Lu6GaAlC2 (space group P4/mmm, tetragonal); PBEsol; density: 9.549 g/cm³; mean distance to the nearest neighbour: 2.526 Å; lattice constant a: 4.669 Å; lattice constant c: 9.339 Å; mean distance from the Lu site to its 2 nearest neighbours: 2.334 Å
Ga8Te2Se3S3 (space group P3m1, trigonal); PBE+D3(BJ); density: 4.814 g/cm³; mean distance to the nearest neighbour: 2.462 Å; lattice constant a: 3.799 Å; lattice constant c: 31.63 Å; mean distance from the Ga site to its 4 nearest neighbours: 2.480 Å
GeC5 (space group P3m1, trigonal), (0001) plane strained biaxially by +2.4%; PET-OMat-S (machine-learned potential); volume: 8.0 Å³/atom
K2TaVO6 (space group Fm-3m, cubic); PBEsol (remark: doubtful); mean electronic relative permittivity: 9.411; long-wavelength refractive index (mean over directions): 3.068
lithium hafnate (space group C2/c, monoclinic); LDA; hole mass (harmonic mean over directions): 1.226 m_e
magnesium chloride (space group Fm-3m, cubic); PBE+D3(BJ); lowest optical phonon at the zone centre (negative if imaginary): 115.3 cm⁻¹; mean electronic relative permittivity: 3.332; long-wavelength refractive index (mean over directions): 1.825; birefringence (extraordinary less ordinary index): 0.000 [lab value: MgCl2 (chloromagnesite): refractive index 1.675 (at 589 nm, anisotropic crystal)]
Ge2SSe (space group P21/m), +3.6% biaxial strain in the (001) plane; LDA; electron effective mass: 0.25 m_e
Ti2W2MoS10, two-dimensional structure, constrained to the Nb2W2MoS10 lattice; r2SCAN; electron affinity: 6.14 eV
ordered Si2.5Ge0.5N4 (space group Pm, monoclinic), under uniaxial strain of +1.2% in the [010] direction; PET-MAD-S 1.6 (machine-learned potential); energy relative to the unstrained cell: 2.068 meV/atom; uniaxial stress, positive in tension: 5.311 GPa
V2MnFe (space group P4/mmm, tetragonal); WC; density of states within about 0.2 eV of the Fermi level: 0.917 states/eV per atom; mean Fermi velocity: 2.486 10⁵ m/s; spin polarisation near the Fermi level: 47.37 %; largest spin moment on one atom: 0.794 μB
Hf2PtGa (space group Pmmm, orthorhombic); LDA (remark: doubtful: it includes the strain energy of another functional's geometry); formation energy: -0.69 eV/atom
BeVCrO4 (space group P2_1/c, monoclinic); r2SCAN; largest spin moment on one atom: 2.880 μB
Ge4S2SeTe (space group Pm, monoclinic), (001) plane strained biaxially by +2%; rev-vdW-DF2; longest distance from Te to its first shell of neighbours: 3.367 Å; strain normal to the (001) plane: -0.271 %
Co10NiPd (space group P3m1); PET-OMat-S (machine-learned potential); lowest optical phonon at the zone centre (negative if imaginary): 38.10 cm⁻¹
In2BSb3 (space group Imm2, orthorhombic); PBE+D3(BJ); volume: 28.5 Å³/atom
ordered CsCl0.5Br0.5 (space group P4/mmm, tetragonal), (001) plane strained biaxially by -1.5%; r2SCAN; hole mass (harmonic mean over directions): 1.212 m_e; energy relative to the unstrained cell: 2.354 meV/atom; mean in-plane stress, positive in tension: -0.582 GPa
Sr2CdFeO4 (space group I4/mmm, tetragonal), -2.4% (100) biaxial strain, out-of-plane dimension fixed; BLYP; density of states within about 0.2 eV of the Fermi level: 0.516 states/eV per atom; spin polarisation near the Fermi level: -73.18 %; largest spin moment on one atom: 2.398 μB
ε-iron monosilicide (space group P2_13, cubic), under uniaxial strain of +1.6% in the [001] direction; PBE; energy relative to the unstrained cell: 2.578 meV/atom; uniaxial stress, positive in tension: 4.710 GPa
LaSr2NbO6 (space group P4/mmm); LAK (remark: doubtful: it includes the strain energy of another functional's geometry); formation energy: -2.95 eV/atom
LiAu2Sb2 (space group I4/mmm, tetragonal); PBE; volume: 25.7 Å³/atom
Rb2Zn3GeAs4 (space group C222, orthorhombic); PBEsol; longest distance from Zn to its first shell of neighbours: 2.878 Å
TiWAl2Co2 (space group Pm, monoclinic); WC (remark: doubtful: it includes the strain energy of another functional's geometry); formation energy: -0.30 eV/atom
Au3Ni (space group Pm-3m, cubic), constrained to the Pt3Ni lattice; EAM (force field); shear modulus (Hill average): 57.05 GPa; Young's modulus (Hill average): 159.8 GPa; elastic constant C11: 306.9 GPa; elastic constant C12: 248.4 GPa; elastic constant C44: 89.01 GPa; Poisson's ratio (Hill average): 0.401
Ba2SrTi3O9 (space group Amm2); PBE; hole mass (harmonic mean over directions): 1.137 m_e
ordered ZnS0.5Se0.5 (space group R3m, rhombohedral); PBEsol; volume: 20.7 Å³/atom
LaRh2As2 (space group P4/nmm, tetragonal), (001) plane strained biaxially by -0.75%; PW91; density of states within about 0.2 eV of the Fermi level: 0.646 states/eV per atom
CuAlSn2O6 (space group R3, rhombohedral); rigid-ion Morse (force field); volume: 10.4 Å³/atom
TiCo2Ni (space group P4/mmm, tetragonal), (100) plane strained biaxially by -1.6%; MACE-MPA-0 (machine-learned potential); volume: 11.6 Å³/atom
simple cubic tin; r²SCAN+D3(BJ); volume: 28.0 Å³/atom [lab value: Sn (I41/amd): volume 27.05 Å³/atom (diffraction)]
Sr2ZnTeO6 (space group C2/m), -0.75% biaxial strain in the (001) plane; PBEsol; electron effective mass: 0.38 m_e
beta-ferrous sulfate, under uniaxial strain of +1% in the [001] direction; PBEsol; lattice constant a: 8.658 Å; lattice constant b: 6.661 Å; lattice constant c: 4.855 Å; density: 3.604 g/cm³; mean distance to the nearest neighbour: 1.569 Å; shortest distance from S to its first shell of neighbours: 1.474 Å [lab value: FeSO4 (Pnma): a = 8.704, b = 6.801, c = 4.787 Å (293 K, diffraction, on the paper's own axes); unstrained FeSO4 (phase not stated): density 3.65 g/cm³]
ordered GaSe0.75S0.25 (space group P3m1, trigonal), (0001) plane strained biaxially by -1.5%; r²SCAN+rVV10; hole mass (harmonic mean over directions): 0.377 m_e